PbSn4Te5 (space group I4/mmm) was studied in PET-OMat-S (machine-learned potential), where its volume equals 33 Å³ per atom.
Within DFT (PBE), ZnIn2Se4 (space group I-4) is found to have a volume of 28 Å³ per atom. Experiment gives it a volume of 26.60 Å³/atom (diffraction).